Simulation summary

Task: estimate the r2SCAN meta-GGA result for Ca4Mg3(10-10) in R-3, #148 (film thickness 8.6 Å).
Answer: calculated bandgap energy 0.00 eV

Q: What does HSE12s give for Fe3Co2Pt4Ni(110) in Pmm2, #25 (film thickness 4.3 Å)?
A: The calculated bandgap energy is 0.00 eV.

Q: What does GW (G0W0 from r²SCAN) give for KLiCu2Br4(001) in I222, #23 (film thickness 8.3 Å)?
A: The calculated bandgap energy is 5.04 eV.

Q: What does HSE12s give for ordered Mg0.4Cd0.6S(100) in I-4m2, #119 (film thickness 8.2 Å)?
A: The calculated bandgap energy is 3.22 eV.

Task: estimate the r2SCAN meta-GGA result for a (110) slab of AuZn2Ga (~7 Å thick, outermost Au replaced by Hf).
Answer: calculated bandgap energy 0.00 eV

Q: What does HSE06 hybrid DFT give for BaCaZnIn(110) in F-43m, #216 (film thickness 8.3 Å)?
A: The calculated bandgap energy is 0.00 eV.

Task: estimate the HSE06 hybrid DFT result for SrTl2S2 in R-3m, #166.
Answer: calculated bandgap energy 2.08 eV

Q: What does r²SCAN+D3(BJ) give for Ag2Ga2SSe3(100) in C2, #5 (film thickness 16.3 Å)?
A: The calculated bandgap energy is 1.57 eV.

Q: What does DFT (PBEsol) give for CsFeI2Br in C2/m, #12 (remark: doubtful: the gap is so narrow that the bands may be crossed or inverted)?
A: The calculated bandgap energy is 0.13 eV.

Task: estimate the HISS result for MgHfPt2Sb2 in I-42d, #122.
Answer: calculated bandgap energy 0.36 eV

Task: estimate the DFT (PBEsol) result for baryte-type cesium permanganate.
Answer: calculated bandgap energy 2.23 eV

Task: estimate the optB88-vdW result for an ultrathin sheet of Nb3SBr7 in P3m1, #156 (3 ML).
Answer: calculated bandgap energy 0.00 eV

Q: What does HSE12s give for BaSrPtGe(11-20) in R3m, #160 (film thickness 8.8 Å)?
A: The calculated bandgap energy is 0.00 eV.

Task: estimate the HSE12s+SOC result for a (100) slab of SrPd4Si4 (thickness t ≈ 8 Å (ordered-cell indices), Ni substitution at the outermost Pd sites).
Answer: calculated bandgap energy 0.00 eV

Task: estimate the DFT (PBEsol) result for LaYInGa(110) in P4mm, #99 (film thickness 10.4 Å).
Answer: calculated bandgap energy 0.00 eV

Q: What does HSE12 give for Au4Ag5In in C2/m, #12?
A: The calculated bandgap energy is 0.00 eV.

Task: estimate the r2SCAN meta-GGA result for the (001) surface of Co4InS8 in F-43m (4.8 Å film).
Answer: calculated bandgap energy 0.00 eV

Task: estimate the HSE06 hybrid DFT result for PdAu2Al6(100) in Immm, #71 (film thickness 4.2 Å).
Answer: calculated bandgap energy 0.00 eV

Q: What does HSE06 hybrid DFT give for MgNiO3(100) in Pnma, #62 (film thickness 5.1 Å)?
A: The calculated bandgap energy is 1.53 eV.

Q: What does HSE06 hybrid DFT give for a (110) slab of Fe4Ir (approximately 9 Å thick, {310} in cubic notation, with ruthenium replacing the outermost iron)?
A: The calculated bandgap energy is 0.00 eV.

Task: estimate the HSE06 hybrid DFT result for ZrIr2 in Fd-3m.
Answer: calculated bandgap energy 0.00 eV
Measurements on ZrIr2 (Fd-3m) find a band gap of 0 eV (a metal, no gap).

Task: estimate the HSE06 hybrid DFT result for NiPd7B4 in Cm, #8.
Answer: calculated bandgap energy 0.00 eV

Q: What does HISS give for tetragonal strontium tungstate?
A: The calculated bandgap energy is 6.97 eV.

Q: What does HSE06 hybrid DFT give for a (100) slab of TaW4Mo4 (thickness t ≈ 10 Å (ordered-cell indices), Ti substitution at the outermost Mo sites)?
A: The calculated bandgap energy is 0.00 eV.